DFT results

Within PBE0@PBE, Li2TaNbO6 (space group R-3) (+2% biaxial strain in the (0001) plane) is found to have a calculated direct band gap of 5.481 eV.
Within DFT (PBEsol), InAlSb2 (space group P3m1) ([11-20], [0001] shear strain component = +5.4%) is found to have a calculated direct band gap of 0.356 eV.
Within hybrid DFT (HSE06), SnSi2O6 (space group C2) is found to have a calculated direct band gap of 5.272 eV.
Sr2AlBiO6 (space group Fm-3m) (at 9 GPa) was studied in HSE06@PBE, where its calculated direct band gap equals 2.512 eV.
In the lab, unstrained Cu2ZnSnSe4 (I-4) shows a band gap of 1.0 eV. Cu2ZnSnSe4 (space group I-42m) ((100) plane strained biaxially by +1.5%, remaining dimensions unchanged) was studied in HSEsol, where its calculated direct band gap equals 0.319 eV.
Measurements on BaTiO3 (Pm-3m) at ambient pressure find a band gap of 3.41 eV (thermal gap from high-temperature equilibrium conductivity (above 600 C), conductivity minimum vs PO2). cubic BaTiO3 (space group Pm-3m) (at 3 GPa) was studied in GW (G0W0 from PBE), where its calculated direct band gap equals 3.198 eV.
Within HSE06@PBE, cubic CsPbBr3 (ε_[110] = -1.2%, uniaxial) is found to have a calculated direct band gap of 2.345 eV.
In the lab, In0.5Ga1.5O3 (alloy, monoclinic beta-Ga2O3 type (dominant), C2/m) shows a band gap of 4.55 eV (film). Within DFT (PBEsol), InGa3O6 (space group R3) (-1.6% biaxial strain in the (0001) plane) is found to have a calculated direct band gap of 2.366 eV.
Within PBE0, cubic KNbO3 (with the lattice vectors of AgNbO3) is found to have a calculated direct band gap of 4.360 eV.
Within SCAN, W2SSe3 (space group P3m1) is found to have a calculated direct band gap of 0.978 eV.
Within DFT (r2SCAN), W4S7Se (space group Pm) (uniaxially strained by +1% along [010], zero transverse strain) is found to have a calculated direct band gap of 1.552 eV.
Janus SnSSe (space group P3m1) was studied in hybrid DFT (HSE06), where its calculated direct band gap equals 2.073 eV.